[BEEF-vdW] AlCsSe3 [Cc, monoclinic], -0.8% equibiaxial strain in (001): volume = 35.7 Å³ per atom
[DFT-PBEsol] CuZn6Zr2 [P6/mmm, hexagonal]: volume = 15.4 Å³ per atom
[BEEF-vdW] Cd2ZnO3 [Cc], at 10 GPa: volume = 12.0 Å³ per atom
[r2SCAN+D3(BJ)] BiHf2SbZn2 [Imma, orthorhombic]: volume = 21.2 Å³ per atom
[r2SCAN+rVV10] NbPd4Pt [P2/m, monoclinic]: volume = 15.1 Å³ per atom
[r2SCAN+SOC] V2IrC [R-3m]: volume = 11.4 Å³ per atom
[vdW-DF3-opt2] SSi [Cmc21, orthorhombic]: volume = 21.9 Å³ per atom
[DFT-r2SCAN] HfPd3 [Pm-3m, cubic]: volume = 15.8 Å³ per atom [experiment: HfPd3 (P63/mmc): volume 15.57 Å³/atom (diffraction)]
[DFT (LDA)] CuIrNi [I4mm, tetragonal]: volume = 11.7 Å³ per atom
[HSE12s] MoSnW [I4/mmm, tetragonal], +0.5% equibiaxial strain in (001): volume = 18.5 Å³ per atom
[r2SCAN+D3(BJ)] Br6Ga2Pb [R3, rhombohedral], -3% equibiaxial strain in (0001): volume = 31.9 Å³ per atom
[DFT-r2SCAN] In2Al2NAs3 [P-4m2]: volume = 22.0 Å³ per atom